With DFT-PBE, we obtain for TaMoC2 (space group P-6m2) a C33 of 788.4 GPa, a C44 of 157.2 GPa and a Voigt-Reuss-Hill Poisson ratio ν_VRH of 0.260.
Calculations on a (11-20)-oriented surface of Pb3Sn2SSe4 (space group R3m) (6.4 Å film) with MACE-MPA-0 (machine-learned potential) yield a surface energy σ of 0.34 J/m².
With WC, we obtain for L10 NiZn (space group P4/mmm) a N(E) within ~0.2 eV of EF of 0.312 states/eV per atom and a mean Fermi velocity ⟨vF⟩ of 7.244 10⁵ m/s.
Calculations on a freestanding sheet of Hf3TiSe8 (space group C2/m) (2 layers) with PBE+D3(BJ) yield a cleavage energy of 0.47 J/m².
Calculations on GaInO3 (space group R32) with DFT-PBEsol yield a mean atomic volume of 11.2 Å³/atom. As measured, GaInO3 (P63/mmc) has a volume of 11.42 Å³/atom (diffraction).
With DFT-PBEsol, we obtain for a (010)-oriented surface of HgP4 (space group P21/c) (7.8 Å film) a calculated min. direct gap of 0.523 eV.
Calculations on a freestanding sheet of ZrTaS4 (space group P2/m) (1 layer) with DFT (LDA) yield a calculated band gap of 0.00 eV.
With r²SCAN+D3(BJ), we obtain for Ga substituting for Ge in SnGeSe4 (space group P-3m1) (1 in 4) (remark: doubtful) a N(E) within ~0.4 eV of EF of 0.243 states/eV per atom.
Calculations on MgZn3O4 (space group Amm2) with PBEsol+D3 (remark: doubtful: it includes the strain energy of another functional's geometry) yield an excess enthalpy over a mechanical mixture of P42/mnm ZnO and P42/mnm MgO of -3.861 meV atom⁻¹.
Calculations on a Si substitutional on Ca (SiCa) in CaMgF4 (space group P4/mmm) (1 in 4) with DFT-PBE yield a calculated widest band gap in the vicinity of the Fermi level of 4.437 eV and a calculated energy separation between the highest filled and lowest empty states of 4.437 eV.
With DFT (r2SCAN), we obtain for SnSiO4 (space group Pc) a calculated band gap of 3.72 eV.
With DFT-PBE, we obtain for a (11-20)-oriented surface of In2Ga3As5 (space group R3m) (4.1 Å film) an ionization energy of 5.19 eV.